Y4InN3 in P63/mmc; r2SCAN; atomic volume: 17.9 A^3/atom
MgTi2Ir3 in P4/mmm; r2SCAN; atomic volume: 15.0 A^3/atom
Ag₄Mg₉La₁₁ in Cmmm; r2SCAN; atomic volume: 29.7 A^3/atom
Ir₃YB₂ in P6/mmm; r2SCAN; atomic volume: 13.4 A^3/atom; vs observed: Ir3YB2 (C2/m): volume = 13.18 Å³/atom (diffraction)
Al₅Fe₆Ge in P2/m; r2SCAN; atomic volume: 12.8 A^3/atom
IrLa₄O₇ in C2/m; r2SCAN; atomic volume: 15.5 A^3/atom
Y12Co6Te in Im-3; r2SCAN; atomic volume: 24.4 A^3/atom
Sc₃P in Cmcm, treated as non-magnetic; r2SCAN; atomic volume: 20.6 A^3/atom
CoCu₂SiO₅ in C2/c; r2SCAN+U; atomic volume: 10.7 A^3/atom
AgAsO3 in C2/m; r2SCAN; atomic volume: 12.2 A^3/atom; vs observed: AgAsO3 (Pca21): volume = 13.57 Å³/atom (diffraction)
In₂CdSiAs₄ in I4̄2m; r2SCAN; atomic volume: 26.2 A^3/atom
AgCoPO4 in Pnma; r2SCAN+U+rVV10; atomic volume: 11.7 A^3/atom; vs observed: AgCoPO4 (P-1): volume = 11.54 Å³/atom (diffraction)
AgCaSb in P6₃/mmc; r2SCAN+rVV10; atomic volume: 25.2 A^3/atom; vs observed: AgCaSb (Pnma): volume = 24.75 Å³/atom (diffraction)
Th6Mn23-type Fe₂₃Zr₆; r2SCAN; atomic volume: 14.0 A^3/atom; vs observed: volume = 13.77 Å³/atom (diffraction)
AgGaAl4S8 in P-42m; r2SCAN; atomic volume: 21.7 A^3/atom
ScS in P6₃/mmc; r2SCAN; atomic volume: 18.0 A^3/atom; vs observed: ScS (Fm-3m): volume = 17.23 Å³/atom (diffraction)
perovskite BiSrO₃; r2SCAN; atomic volume: 15.5 A^3/atom; vs observed: volume = 15.38 Å³/atom (diffraction)
Ga₆Pt₇Sc₄ in Im3̄m; r2SCAN; atomic volume: 16.4 A^3/atom
ScAsS₄ in P1̄; r2SCAN+rVV10; atomic volume: 22.8 A^3/atom
Al₅Mn in C2/m; r2SCAN; atomic volume: 15.2 A^3/atom
half-Heusler AgMgSb; r2SCAN; atomic volume: 24.6 A^3/atom; vs observed: AgMgSb (I-4c2): volume = 22.27 Å³/atom (diffraction)
ordered ZnSe₀.₈S₀.₂ in R3m; HSE06+D3; atomic volume: 21.6 A^3/atom
CaSi₆N₈ in Imm2; r2SCAN; atomic volume: 11.7 A^3/atom
Ba2CuMn2F14 in C2/c; r2SCAN+U; atomic volume: 14.3 A^3/atom